First-principles data

Q: What does PET-OMAD-S (machine-learned potential) give for the Al_Cd defect (site 2 of 4) in ordered CdSe0.25Te0.75 (Pm) (1 in every 16 substituted)?
A: The energy of substitution is 0.1 eV.

Q: What does GGA-PBEsol give for a neutral H interstitial in In2GeSiO7 (Cm) (33-atom cell, from the pure elements)?
A: The ΔE_f is 0.7 eV.

Q: What does WC give for zinc-blende gallium(III) nitride?
A: The atomic volume is 12 Å³/atom.
When GaN (P63mc) is measured, the volume is 11.52 Å³/atom (diffraction).

Q: What does GGA-PBE give for ordered In0.375Ga0.375Al0.25As (P3m1)?
A: The lattice parameter a is 4.167 Å and the cell parameter along the c axis is 27.53 Å.

Task: estimate the rev-vdW-DF2 result for a neutral S-on-W antisite (next to 3 S and 3 Se) in W2SSe3 (P3m1) (24-atom cell) (remark: doubtful).
Answer: total spin moment per cell 0.500 Bohr magnetons and maximum spin magnetic moment on a single atom 0.051 Bohr magnetons

Task: estimate the GGA-PBE result for ordered Si0.5Sn0.5 (Imm2) (biaxially strained by -1.2% in the (001) plane).
Answer: lattice parameter a 4.197 Å, cell length b 4.246 Å and cell parameter along the c axis 18.45 Å

Q: What does GGA-PBE give for the (100) CuAl2 surface (C2/m) (slab thickness = 6.7 Å)?
A: The surface energy per unit area is 0.9 J m-2.

Task: estimate the GGA-PBEsol result for the Sb_Ge defect (next to 2 Ge and 2 Si) in Ge5Si (Cm) (+1% (001) epitaxial strain, dopant fraction 1/25).
Answer: lattice parameter a 6.926 Å, cell length b 12.09 Å, cell parameter along the c axis 4.036 Å, average bond length at the dopant site (4 nearest neighbors) 2.628 Å and volume change per atom 1.197 %

Q: What does GGA-PBEsol give for a film with its surfaces parallel to the (100) planes of magnesium difluoride (~9 Å thick, outermost F replaced by Cl)?
A: The electron affinity (EA) is 4.2 eV.

Task: estimate the GGA-PBE result for a neutral Hg vacancy in NaLiHg (P-6m2) (36-atom cell, from the pure elements).
Answer: ΔE_f 0.8 eV

Q: What does GGA-PBEsol give for NiRuSi4 (R-3m)?
A: The calculated bandgap is 0.0 eV.

Q: What does r²SCAN give for a (010) film of Ag2InSn (about 10 Å thick (on the ordered crystal's own axes))?
A: The electronic DOS in a window of about ±0.2 eV centered on the Fermi energy is 0.363 states/eV per atom.